Calculated properties

BaSr$_2$Ti$_3$O$_9$ (P$\bar{3}$m1, #164) was studied in DFT (PBEsol) (remark: without LO-TO splitting), where its maximum zone-center phonon frequency (no LO-TO splitting) equals 795 cm⁻¹. When SiO2 (P3221) is measured, the volume is 12.56 Å³/atom (diffraction). Within DFT (PBE), alpha-quartz silica is found to have an average volume per atom of 13.4 Å3/atom. L12 Fe$_3$Pt (under 12 GPa pressure) was studied in RPBE, where its theoretical bandgap equals 0.00 eV. Mg$_4$SnSiO$_8$ (F$\bar{4}$3m, #216) was studied in HSE06@PBE, where its theoretical minimum vertical band gap equals 5.045 eV. BaHg$_2$Si$_2$Se$_7$ (Pc, #7) (+2% isotropic strain within the (001) plane) was studied in HSE06@PBE, where its theoretical bandgap equals 1.90 eV. Within GFN1-xTB (tight binding), NbWSe4 (P-3m1) (-2.4% biaxial strain in the (0001) plane) is found to have an electronic DOS in a window of about ±0.4 eV centered on the Fermi energy of 0.617 states/eV per atom, a ΔE vs. the undeformed cell of 9.635 meV per atom and an average in-plane stress (tensile positive) of -3.668 GPa. RuNiSi$_2$ (Pmn2$_1$, #31) was studied in DFT (PBE), where its theoretical bandgap equals 0.00 eV. SnSi$_3$O$_8$ (R3m, #160) was studied in revPBE, where its harmonic average of the effective mass of holes over crystal directions equals 2.035 m_e. Within PET-OMAD-S (machine-learned potential), ZrAg$_5$Sn$_2$ (Pmm2, #25) (remark: doubtful: it relaxed to a cell whose proportions differ from the given one's by over 8%; without LO-TO splitting) is found to have a maximum zone-center phonon frequency (no LO-TO splitting) of 187 cm⁻¹. Within rigid-ion Morse (force field), SnSiO$_4$ (P2, #3) (remark: without LO-TO splitting) is found to have a maximum zone-center phonon frequency (no LO-TO splitting) of 1005 cm⁻¹. Within DFT (PBEsol), Zn3SSe2 (I-4m2) is found to have a Hill-averaged shear modulus G$_H$ of 30.02 GPa, a Young's modulus (Voigt–Reuss–Hill average) of 78.71 GPa, a C$_{11}$ of 117.7 GPa, a C$_{12}$ of 33.85 GPa and a C$_{13}$ of 57.01 GPa. Within MS2, a nanosheet of Ge$_4$Te$_3$S (+0.8% in-plane biaxial strain) is found to have an ionization potential (IP) of 4.50 eV.